δ-TaN (Fm-3m); r2SCAN (remark: doubtful; without LO-TO splitting); top zone-centre optical mode 356 1/cm
zinc-blende SiC, +1% (001) biaxial strain; Tersoff (force field); strain energy 3.032 meV per atom; mean in-plane stress (negative in compression) 4.748 GPa
Ti3C2Ge (P63/mmc), +0.8% biaxial strain in the (0001) plane; PBEsol; lattice parameter a 3.092 angstrom; c lattice constant 17.63 angstrom; mass density 5.466 g/cm3; average nearest-neighbor distance 2.209 angstrom; minimum first-shell coordination distance d_min of Ge 2.732 angstrom; longest Ge bond length in the first coordination shell 3.092 angstrom [experiment: unstrained Ti3C2Ge (MAX phase, P63/mmc): a = 3.08, c = 17.76 Å; unstrained Ti3C2Ge (P63/mmc): density 5.55 g/cm³ (theoretical density from lattice parameters)]
LiLaZn4Ge4 (P4mm); optB88-vdW; DOS within ~0.2 eV of E_F 0.196 states/eV per atom
cubic perovskite CsPbBr3, under 1.5 GPa; revPBE+SOC; V/N 41.7 Å³ per atom [experiment: CsPbBr3 (Pm-3m) at ambient pressure: volume 40.45 Å³/atom (diffraction)]
Ge5SiN8 (I-4); PBE0@PBE; calculated minimum direct band gap 4.543 eV
Si2GeN4 (P2_1/m), +1.2% (100) biaxial strain; GFN1-xTB (tight binding); direction-averaged hole mass m_h (harmonic mean) 2.136 m_0; strain energy 3.253 meV per atom; mean in-plane stress (negative in compression) 3.673 GPa
FeNbS4 (P-6m2), NSP calculation; PBE; DOS within ~0.2 eV of E_F 0.897 states/eV per atom
La2Si2O7 (P2_1/m), +1.5% biaxial (001) strain at constant perpendicular cell length; r2SCAN; lowest optical-branch frequency at the BZ center (negative for an imaginary mode) 59.00 1/cm; average high-frequency dielectric constant 3.118; zero-frequency electronic refractive index (directional average) 1.766 [experiment: unstrained La2Si2O7 (phase not stated): refractive index 1.752 (at 589 nm, least principal value)]
GeBi2Se2Te2 (I-4m2); r2SCAN; V/N 30.1 Å³ per atom
MgOsO3 (R-3); LAK; calculated energy gap 0.00 eV
NaYS2 (R-3m); RPBE; direction-averaged hole mass m_h (harmonic mean) 0.612 m_0
GeSc2SeTe3 (Imm2); PBEsol (remark: doubtful: the gap is so narrow that the bands may be crossed or inverted); calculated energy gap 0.09 eV
Hf3TiN4 (Pm-3m), uniaxially strained by +1% along [111]; SevenNet-l3i5 (machine-learned potential); V/N 11.3 Å³ per atom
NbP (P-6m2), on the lattice of MoP; PBEsol (remark: without LO-TO splitting); top zone-centre optical mode 430 1/cm [experiment: unstrained NbP (I41md): highest zone-centre phonon 391 cm⁻¹ (single crystal, Raman at room temperature)]
Sr3HfTiO7 (I4mm); MACE-MPA-0 (machine-learned potential); V/N 14.2 Å³ per atom
rhombohedral BaTiO3; GLLB-SC; calculated minimum direct band gap 4.593 eV [experiment: BaTiO3 (tetragonal, P4mm): smallest direct gap 3.13 eV (single crystal, 298 K, from k^2 extrapolation, optical absorption edge)]
LiInTe2 (R3m); PET-OMat-S+D3(BJ) (machine-learned potential); formation enthalpy -0.54 eV/atom
CdPSe3, 2D slab; LDA; calculated minimum direct band gap 1.552 eV
chalcopyrite ZnSiAs2, -3% biaxial (001) strain at constant perpendicular cell length; PBEsol (remark: doubtful); average high-frequency dielectric constant 12.53; zero-frequency electronic refractive index (directional average) 3.539 [experiment: unstrained ZnSiAs2 (I-42d): electronic permittivity 10.308 (in the basal plane), refractive index 3.1 (experimental value quoted from a compilation)]
Ca2TiMnO6 (P4/mmm), under 12 GPa; SevenNet-l3i5 (machine-learned potential) (remark: not the ground state); V/N 10.7 Å³ per atom
InGaScAlO6 (Cm), uniaxially strained by +1.5% along [010]; PET-OMat-S (machine-learned potential); V/N 11.9 Å³ per atom
Pd2CuSn (P-6m2); rev-vdW-DF2; V/N 18.1 Å³ per atom
PtPdSi2 (Pm); SCAN; DOS within ~0.4 eV of E_F 0.252 states/eV per atom
HfZrO4 (P2_1/m), -0.5% (010) biaxial strain; PBE (remark: doubtful: the differences between the cells may be largely numerical noise or rounding); direction-averaged hole mass m_h (harmonic mean) 1.253 m_0
PdPtPI (P3m1); LAK; DOS within ~0.2 eV of E_F 0.785 states/eV per atom
rock-salt ScSb (Fm-3m); PBE; mass density 5.418 g/cm3; average nearest-neighbor distance 2.945 angstrom; lattice parameter a 5.890 angstrom; ⟨d⟩ from the Sb site to its 6 NNs 2.945 angstrom [experiment: a = 5.859 Å (NaCl type)]
Cu2GaAlO4 (P-3m1); vdW-DF-C09 (remark: doubtful); direction-averaged hole mass m_h (harmonic mean) 4.629 m_0
BN (P-6m2), +4.5% (0001) biaxial strain; GW (G₀W₀@PBE); calculated energy gap 5.56 eV [experiment: unstrained BN (P-6m2): optical gap 6.04 eV (deep-UV cryogenic micro-photoluminescence of the exciton)]
LiRh3 (Imm2), +0.8% (100) biaxial strain; PBE; calculated energy gap 0.00 eV
GeSi3O8 (P2/m); r2SCAN; transverse acoustic velocity v_T in polycrystalline form 6.474 km/s; elastic-constant Debye temperature T_D 1060 K
In2SeS, 2D slab, uniaxial Δa/a_0 = +4.8%, with a the shortest lattice vector; PBE+D3 (remark: doubtful); ionisation energy 6.03 eV